First-principles data

ordered CrFe2Al0.75Ga0.25 (No. 215)
functional: MACE-MPA-0 (machine-learned potential)
V/N: 12.4 Å³/atom

rutile ruthenium oxide
functional: PBEsol
V/N: 10.3 Å³/atom
lab value: volume 10.45 Å³/atom (diffraction)

Sc4TiN5 (No. 139)
functional: r2SCAN
V/N: 10.9 Å³/atom

platinum diselenide (No. 205)
functional: HSE06
V/N: 19.4 Å³/atom
lab value: PtSe2 (P-3m1): volume 20.18 Å³/atom (diffraction)

Sc2NbVO8 (No. 38)
functional: r2SCAN
V/N: 13.6 Å³/atom

LaScNiS3 (No. 11)
functional: r2SCAN+rVV10
V/N: 19.5 Å³/atom

ordered CsPbI1.75Cl1.25 (No. 6)
functional: PET-MAD-S 1.6 (machine-learned potential)
V/N: 42.0 Å³/atom

Ba2SrAg (No. 160)
functional: r2SCAN+D3(BJ)-ATM
V/N: 51.6 Å³/atom

ordered In0.5Ga0.5S0.25Se0.75 (No. 6)
functional: HSE06+D3(BJ)
V/N: 25.0 Å³/atom

Ba2LiAg3In2Ge2 (No. 25)
functional: PBEsol
V/N: 24.1 Å³/atom

K2Pb2Ge2O7 (No. 147)
functional: r2SCAN
V/N: 17.6 Å³/atom

Nb3Ru3GeSi2 (No. 189)
functional: r2SCAN
V/N: 15.0 Å³/atom

MgSe2 (No. 12)
functional: PBEsol
V/N: 24.2 Å³/atom

NbTe4 (P4/mcc)
functional: r2SCAN
V/N: 30.2 Å³/atom
lab value: volume 27.67 Å³/atom (diffraction)

PtPd3Ni4 (I4/mmm)
functional: EAM (force field)
V/N: 12.9 Å³/atom

Rb3HCl2 (No. 164)
functional: PBEsol
V/N: 32.3 Å³/atom

LaCoBC (No. 9)
functional: PBEsol
V/N: 13.8 Å³/atom

Cu2MnSiS4 (No. 121)
functional: r2SCAN
V/N: 18.4 Å³/atom

ZrIrGa2 (No. 63)
functional: PBEsol
V/N: 16.3 Å³/atom

BaZnCdGa2 (C2)
functional: PET-OMAD-S (machine-learned potential)
V/N: 22.7 Å³/atom

Mg2SiO4 (Fddd)
functional: HSE06
V/N: 10.4 Å³/atom
lab value: Mg2SiO4 (Pnma): volume 10.37 Å³/atom (295 K, diffraction)

zinc-blende magnesium selenide (No. 216)
functional: LDA
V/N: 25.9 Å³/atom

AuCu3-type YSn3 (No. 221)
functional: CHGNet 0.3.0 (machine-learned potential)
V/N: 26.2 Å³/atom

low-cristobalite aluminum orthophosphate
functional: PBEsol
V/N: 15.2 Å³/atom
lab value: AlPO4 (P3121): volume 12.86 Å³/atom (diffraction)